formula, symmetry, case, functional, remark, result, expt.
AgCuZn4, C2/m, -, DFT (PBEsol), -, lowest optical-branch frequency at the BZ center (negative for an imaginary mode) 70.02 cm^-1; λ_ep 0.308; conduction-electron mean free path at 300 K 20.16 nm, -
In2Bi2Te5, P-3m1, -, r2SCAN+D4, -, volume 32.8 Å³ per atom, -
Zr3Zn2Sn, P4/mmm, -, rev-vdW-DF2, -, density of states within about 0.4 eV of the Fermi energy 0.773 states/eV per atom, -
2H-AlP, -, at a pressure of 0.5 GPa, PBEsol+D3(BJ), -, volume 19.9 Å³ per atom, -
GaBNP, Pmc2_1, "-3.6% [100] uniaxial strain, lateral dimensions fixed", r2SCAN meta-GGA, -, mean NN distance 1.781 Å; smallest first-neighbour distance of boron 1.601 Å; maximum first-shell bond length around boron 1.665 Å, -
In4AlPAs4, I-4m2, -, r2SCAN meta-GGA, -, formation energy per atom -0.43 eV/atom, -
ScHfRuCu, F-43m, -, DFT (PBEsol), -, formation energy per atom -0.42 eV/atom, -
Zn3S2Se, Pmn2_1, -, r2SCAN meta-GGA, -, calculated band gap 2.15 eV, -
Mg3Cd4S5Se2, R3m, -, r2SCAN meta-GGA, -, formation energy per atom -1.13 eV/atom, -
BaSrSbCl, R3m, -, DFT (PBEsol), doubtful, static relative permittivity 18.5, -
ZrMoN, P4/nmm, "ε_[110] = -0.5%, uniaxial", DFT-LDA, -, calculated band gap 0.00 eV, -
Pt2Se3Te, P3m1, "ε_[1-100] = +2%, uniaxial", r2SCAN+rVV10, -, calculated band gap 0.00 eV, -
Fe2Ga2Ge, C2/m, -, r2SCAN meta-GGA, not the ground state, volume 14.8 Å³ per atom, -
MnIr3, Pm-3m, -, r2SCAN meta-GGA, -, lowest optical-branch frequency at the BZ center (negative for an imaginary mode) 98.48 cm^-1, -
rutile GeO2, P4_2/mnm, "ε_[001] = -2%, uniaxial", r2SCAN meta-GGA, -, average transverse strain 0.682 %, -
HgPb2Sn2Te5, Imm2, -, HSE12, -, volume 32.5 Å³ per atom, -
TaAs, Immm, -, HSE06 hybrid DFT, -, density of states within about 0.2 eV of the Fermi energy 0.424 states/eV per atom; average Fermi velocity 5.869 10⁵ m/s, -
Ca2AsPS6, R3, -0.5% biaxial strain in the (0001) plane, MACE-MPA-0+D3(BJ) (machine-learned potential), -, volume 22.8 Å³ per atom, -
MgZn3S4, Pm, -, r2SCAN+D3(BJ)-ATM, -, volume 20.1 Å³ per atom, -
Ta2IrPtCu2Al2, P-4m2, -, HISS, -, density of states within about 0.2 eV of the Fermi energy 0.320 states/eV per atom, -
Sc3Co2Ga, P4/mmm, "ε_[001] = -3.6%, uniaxial", HSE06 hybrid DFT, -, density of states within about 0.2 eV of the Fermi energy 0.347 states/eV per atom; near-E_F spin polarization 31.11 %; largest atomic spin magnetic moment 1.673 μ_B; uniaxial tensile stress (negative in compression) -5.027 GPa, -
β-GaS, P63/mmc, +1.5% uniaxial strain along [0001], r2SCAN+D4, -, volume 21.8 Å³ per atom, unstrained GaS (P63/mmc): volume = 21.57 Å³/atom (diffraction)
CaZr2SeO8, Cmmm, -, DFT (PBEsol), doubtful, conduction-band effective mass 0.76 m₀, -
Cu2TlGaSe4, I-42m, -, DFT-LDA, -, C44 35.17 GPa; ν_H 0.339; longitudinal sound speed in the polycrystalline material 3.932 km s⁻¹; polycrystalline shear wave velocity 1.939 km s⁻¹; θ_D^el 228.5 K, -